First-principles data

At the LAK level, FeSi-type cobalt monosilicide shows an a of 4.431 Å. Experimentally, it has a = 4.44 Å (FeSi type (B20)).

According to B3LYP, AgI in F-43m has a static relative permittivity of 7.2. Measurements on it find a static permittivity of 7 (zinc blende).

At the DD-r2SCANH with spin-orbit coupling level, caesium antimony iodide in #164 (cell and ions relaxed in r2SCAN+rVV10) shows a computed band gap Eg of 2.12 eV. Experiment gives it a band gap of 2.05 eV (layered perovskite).

At the DFT-PBEsol level, otavite (cadmium(II) carbonate) in #167 shows an elastic constant C33 of 102 GPa, an elastic constant C44 of 33.9 GPa and an elastic constant C66 of 44.3 GPa.

At the hybrid DFT (HSE06) level, Magnéli phase tetravanadium heptoxide shows an E_form of -2.68 eV atom⁻¹. Measurements on it find a formation enthalpy of -631 kcal/mol (298 K).

At the PBEsol, Reuss's bound at 300 K, on the crystal relaxed again in that level, monoclinic sodium nickel dioxide shows a B0 of 113 GPa. When it is measured, the bulk modulus is 119.6 GPa (monoclinic Jahn-Teller distorted layered, 290 K, high-pressure neutron powder diffraction).

At the DD-r2SCANH with spin-orbit coupling level, monoclinic sodium metathioantimonite in #15 (with r2SCAN cell and atomic positions) shows a computed band gap Eg of 1.79 eV. Measurements on NaSbS2 (C2/c) find a band gap of 1.73 eV (monoclinic, powder, 300 K, UV-Vis diffuse reflectance).

According to r2SCANh, goslarite (ZnSO4·7H2O) has a B0 of 27 GPa.

According to rev-vdW-DF2, spinel iron(II) orthogermanate has an E_form of -1.37 eV atom⁻¹.

At the AM05 level, Au2HfAl in #225 shows an E_form of -0.53 eV atom⁻¹.

At the r2SCANh level, Ni3Sn4 in #12 shows an elastic constant C33 of 190 GPa, an elastic constant C44 of 76.3 GPa and an elastic constant C66 of 50.0 GPa.

At the DD-r2SCANH with spin-orbit coupling level, KZn4(BO3)3 in #13 (with r2SCAN cell and atomic positions) shows a computed band gap Eg of 6.87 eV.

At the LAK level, Cs2Hg3S4 in Ibam shows a computed band gap Eg of 2.35 eV. In the lab, it shows a band gap of 2.81 eV (direct).

At the RPBE level, Th7Rh3 in #186 shows a V/N of 28.1 Å^3/atom. When it is measured, the volume is 27.40 Å³/atom (diffraction).

At the BLYP level, zinc-blende aluminium arsenide in #216 shows a B0 of 60 GPa. Measurements on it find a bulk modulus of 77 GPa (zincblende).

According to vdW-DF3-opt2, LaAu in #62 has a V/N of 27.0 Å^3/atom.

At the an optimally tuned hybrid level, Dy4GaSbS9 in #41 (with r2SCAN cell and atomic positions) (remark: 4f levels left out) shows a computed smallest direct gap of 3.53 eV. Experimentally, it has a band gap of 2.58 eV (orthorhombic).

According to r2SCAN+rVV10, CsCl-type caesium iodide in #221 has a computed smallest direct gap of 4.61 eV. In experiments on CsI (Pm-3m), the band gap is 6.37 eV.

At the G₀W₀@PBE level, α-trizinc diphosphide in #137 (with r2SCAN cell and atomic positions) shows a computed band gap Eg of 0.99 eV. Measurements on it find a band gap of 1.5 eV (tetragonal, direct).

According to r2SCANh, FeOCl in Pmmn (remark: in its own antiferromagnetic order) has a total magnetic moment per atom of 0.00 μB/atom.

According to revPBE+D3, Ba3Zr2S7 in P42/mnm has a computed smallest direct gap of 0.96 eV. Measurements on it find a band gap of 1.28 eV (single crystal, 295 K, photoluminescence peak).

At the vdW-DF-cx level, TlCuSe2 in #122 shows an a of 5.876 Å and a c lattice constant of 11.838 Å. As measured, it has a = 5.844, c = 11.65 Å (chalcopyrite, 298 K, low-temperature form).

At the HSE06+D3 level, GdPdBi in F-43m shows an elastic constant C33 of 164 GPa, an elastic constant C44 of 49.9 GPa and an elastic constant C66 of 49.9 GPa.

At the HSE06+D3 level, scandium(III) fluoride in #221 shows a computed band gap Eg of 8.85 eV.